| Formula | Space group | System | Method | Remark | Result | observed |
|---|---|---|---|---|---|---|
| Mo2BC | Cmcm | - | phonons alone in r²SCAN, at 300 K | - | mean free path of electrons at 300 K 3.9 nm; phonon-limited resistivity at 300 K 42.20 μΩ cm | - |
| Cu2ZnSiTe3S | P1 | - | r²SCAN+rVV10 | - | shear modulus 30 GPa; Young's modulus 78 GPa | - |
| PdAuTe4 | P2/m | - | r2SCAN meta-GGA | - | formation energy -0.21 eV per atom | - |
| WCo2B4 | Immm | - | r2SCAN meta-GGA | - | formation energy -0.28 eV per atom | - |
| Ho3Pd2Ga9 | Immm | - | r2SCAN meta-GGA | 4f moments left out | magnetic moment 0.00 μB per atom | - |
| Zr3S | P42/n | - | r2SCAN meta-GGA | - | density 6.57 g/cm³; energy above competing phases 37 meV/atom; cohesive energy 5.90 eV/atom; states at Fermi level 0.64 per eV per atom | - |
| RbAgO2 | Cmcm | temperature: 300, carriers: electrons, doping: 19 | r2SCAN meta-GGA | - | longitudinal modulus, as AMSET was given it 49 GPa | - |
| NaZnAsO4 | P63 | - | r²SCANh | - | volume 13.6 Å³ per atom | - |
| Ba3ZnO4 | Pnma | - | HSE06 hybrid DFT | - | electronic permittivity 3.97; lowest optical vibration at Γ 21 cm⁻¹; highest vibration at Γ, with the longitudinal shift 542 cm⁻¹ | - |
| Ba3Sc4O9 | R-3 | - | HSE06 hybrid DFT | - | formation energy -3.35 eV per atom | - |
| Pb2Pr4Cl3 | P-3m1 | - | isotropic Eliashberg theory in r²SCAN | - | superconducting temperature by isotropic Eliashberg theory 0.8 K | - |
| orthorhombic CaZrO3 | - | - | HSE06 hybrid DFT | - | volume 12.8 Å³ per atom | volume 12.87 Å³/atom (diffraction) |
| Cs2Ti5O11 | C2/m | gap: own, wavelength: 589, thickness: 500 | r²SCAN with independent particles and r²SCANh's gap, where absorption reaches 1 per μm | - | photon energy at which absorption reaches 1 per μm 4.35 eV | - |
| Ca2ZrO4 | Pbam | temperature: 300 | Boltzmann equation in the hybrid HSE06 | - | mean lattice thermal conductivity at 300 K by the Boltzmann equation in HSE06 8.40 W/(m K); lattice thermal conductivity in its worst direction at 300 K by the Boltzmann equation in HSE06 6.04 W/(m K); ratio of the best direction's lattice thermal conductivity to the worst's at 300 K by the Boltzmann equation in HSE06 2.13; mean width of the phonons, as a share of their frequency, at 300 K by the Boltzmann equation in HSE06 2.17 %; share of the lattice thermal conductivity that is tunnelling between modes at 300 K by the Boltzmann equation in HSE06 5.53 % | - |
| Zr2Ta2C3 | R-3m | - | r2SCAN meta-GGA | - | shear modulus 170 GPa; Young's modulus 413 GPa | - |
| ZnBe3Te4 | P-43m | - | r2SCAN meta-GGA | - | volume 24.1 Å³ per atom | - |